First-principles data

wurtzite ZnSe [P6<sub>3</sub>mc]
functional: HSE06@PBE
calculated E<sub>g</sub> (direct): 2.171 eV
measured: band gap = 2.83 eV (wurtzite)

rhombohedral BaTiO<sub>3</sub>, +1.5% biaxial strain parallel to (0001)
functional: PW91
calculated E<sub>g</sub> (direct): 3.100 eV
measured: unstrained BaTiO3 (P4mm): smallest direct gap = 3.05 eV (298 K, optical absorption)

tetragonal Ru<sub>2</sub>CoNiSi<sub>8</sub> [P4mm]
functional: MACE-MPA-0 (machine-learned potential)
atomic volume: 14.1 Å³ per atom

trigonal CdZnTe<sub>2</sub> [P3m1]
functional: DFT (PBEsol)
remark: without LO-TO splitting
highest Γ-point phonon frequency: 175 cm^-1

In2Te5 [I4/m]
functional: PET-OMat-S+D3(BJ) (machine-learned potential)
formation energy from the elements: -0.20 eV per atom
measured: In2Te5 (phase not stated): formation enthalpy = -175.3 kJ/mol, or -0.2596 eV/atom (298.15 K)

WC-type MoP
functional: PET-OMat-S (machine-learned potential)
lowest optical phonon frequency at Γ (imaginary shown as negative): 371.4 cm^-1

trigonal Ti<sub>3</sub>W<sub>3</sub>C<sub>2</sub>N<sub>4</sub> [P3m1]
functional: MACE-MPA-0 (machine-learned potential)
B<sub>0</sub>: 276 GPa

hexagonal Ti<sub>4</sub>C<sub>3</sub>Si [P6<sub>3</sub>/mmc]
functional: PET-MAD-S 1.6 (machine-learned potential)
atomic volume: 11.6 Å³ per atom

alpha-cristobalite SiO<sub>2</sub>
functional: DFT-LDA
ρ: 2.370 g cm⁻³
mean nearest-neighbor separation: 1.602 Å
lattice parameter a: 4.947 Å
unit cell dimension c: 6.881 Å
shortest distance between silicon and a neighbouring atom: 1.602 Å
measured: density = 2.26 g/cm³ (cristobalite, X-ray density, phase in fly ash sintered at 1200 C, X-ray diffraction), a = 4.971, c = 6.928 Å (α-cristobalite)

orthorhombic VCoAg [Imm2], (001) plane strained biaxially by +3%, remaining dimensions unchanged
functional: DFT (PBE)
remark: doubtful
mean nearest-neighbor separation: 2.532 Å
shortest Co–neighbor distance in the first coordination shell: 2.427 Å
first-shell Co bond distance (max.): 2.427 Å

trigonal Cd<sub>2</sub>SeTe [P3m1], -1% biaxial strain parallel to (11-20)
functional: Stillinger-Weber (force field)
lowest optical phonon frequency at Γ (imaginary shown as negative): 62.62 cm^-1

monoclinic TaMo<sub>3</sub>N<sub>2</sub> [C2/m]
functional: DFT-LDA
ρ: 11.56 g cm⁻³
mean nearest-neighbor separation: 2.084 Å
lattice parameter a: 9.034 Å
b-axis lattice constant: 4.222 Å
unit cell dimension c: 8.486 Å
β (conventional cell): 118.1 deg

trigonal Cu<sub>2</sub>ZnSnO<sub>4</sub> [P-3m1], -1.6% biaxial strain parallel to (0001)
functional: DFT (PBEsol)
atomic volume: 12.8 Å³ per atom

Ga3AsSb2 [Imm2]
functional: PBE+rVV10L
calculated E<sub>gap</sub>: 0.00 eV

tetragonal Hf<sub>3</sub>SnO<sub>8</sub> [P-4m2]
functional: HSE06@PBE
calculated E<sub>gap</sub>: 4.16 eV

orthorhombic In<sub>2</sub>Ga<sub>2</sub>AlP<sub>5</sub> [C222]
functional: PET-OMat-S+D3(BJ) (machine-learned potential)
atomic volume: 22.2 Å³ per atom

ThNi2 [P6/mmm]
functional: DFT (PBEsol)
atomic volume: 17.6 Å³ per atom
measured: volume = 17.34 Å³/atom (diffraction)

orthorhombic W<sub>3</sub>MoO<sub>12</sub> [Pmm2], under uniaxial strain of -3% in the [010] direction
functional: HSE06 hybrid DFT
calculated E<sub>g</sub> (direct): 1.450 eV

Ga2SeS [P3m1], -1% uniaxial strain along [11-20]
functional: PBE+D3(BJ)
directionally averaged hole effective mass (harmonic mean): 0.305 m0
strain energy per atom: 0.779 meV/atom
σ (uniaxial, tension positive): -0.956 GPa

CdAg [Pm-3m]
functional: DFT (PBE)
formation energy from the elements: -0.06 eV per atom
measured: formation enthalpy = -10.9 kJ/mol, or -0.0564 eV/atom (298 K)

trigonal VSnSSe<sub>3</sub> [P3m1]
functional: DFT-LDA
remark: doubtful: it includes the strain energy of another functional's geometry
formation energy from the elements: -0.48 eV per atom

cubic PbSrHf<sub>2</sub>O<sub>6</sub> [Fm-3m]
functional: DFT (PBEsol)
formation energy from the elements: -3.14 eV per atom

cubic Cs [Im-3m]
functional: optB88-vdW
density of states within about 0.2 eV of the Fermi energy: 0.969 states/eV per atom
average v<sub>F</sub>: 6.347 10⁵ m/s

rhombohedral Sn<sub>2</sub>GeSi [R3m], (0001) plane strained biaxially by +3.6%, remaining dimensions unchanged
functional: DFT (PBE)
strain energy per atom: 26.00 meV/atom
average of the two in-plane principal stresses (tension taken as positive): 3.656 GPa

orthorhombic BaSrZrTiO<sub>6</sub> [Pmm2]
functional: DFT-LDA
arithmetic mean of the Voigt and Reuss shear moduli: 90.38 GPa
isotropic Young's modulus in the Voigt–Reuss–Hill (VRH) scheme: 228.8 GPa
VRH Poisson's ratio: 0.266
isotropic aggregate V<sub>P</sub>: 6.957 km/s
v<sub>t</sub> (polycrystal): 3.930 km/s

monoclinic Li<sub>2</sub>AgAl<sub>3</sub>O<sub>6</sub> [C2/m]
functional: PW91
atomic volume: 9.6 Å³ per atom

K2ZnZrSe4 [F-43m]
functional: HSE06@PBE
calculated E<sub>g</sub> (direct): 2.018 eV

tetragonal MoSiC<sub>2</sub> [P-4m2]
functional: SevenNet-l3i5 (machine-learned potential)
remark: doubtful: it relaxed to a cell whose proportions differ from the given one's by over 8%
atomic volume: 11.5 Å³ per atom

clausthalite (PbSe)
functional: PET-MAD-S 1.6 (machine-learned potential)
arithmetic mean of the Voigt and Reuss shear moduli: 22.01 GPa
isotropic Young's modulus in the Voigt–Reuss–Hill (VRH) scheme: 57.19 GPa
second-order elastic constant C<sub>11</sub>: 111.6 GPa
second-order elastic constant C<sub>12</sub>: 15.48 GPa
second-order elastic constant C<sub>44</sub>: 12.24 GPa
VRH Poisson's ratio: 0.299
measured: shear modulus = 25.9 GPa (clausthalite), Young's modulus = 64.8 GPa, C11 = 124 GPa (cubic), C12 = 19 GPa (300 K), C44 = 15.9 GPa (rock salt, 298 K), Poisson's ratio = 0.291 (isotropic average of measured elastic constants)

ZrTi4N5 [R-3m], +1.6% biaxial strain in the (0001) plane
functional: MACE-MPA-0 (machine-learned potential)
strain energy per atom: 7.131 meV/atom
average of the two in-plane principal stresses (tension taken as positive): 6.971 GPa

tetragonal SrCaCu<sub>2</sub>O<sub>4</sub> [I4/mmm], -1% biaxial strain parallel to (001)
functional: CHGNet 0.3.0 (machine-learned potential)
strain energy per atom: 2.487 meV/atom
average of the two in-plane principal stresses (tension taken as positive): -3.089 GPa

monoclinic PdNi<sub>3</sub>Ge<sub>4</sub> [Pm], -1.6% biaxial strain parallel to (010)
functional: DFT (PBEsol)
first-shell Ni bond distance (max.): 2.811 Å
relative change in the (010) interplanar spacing: 2.190 %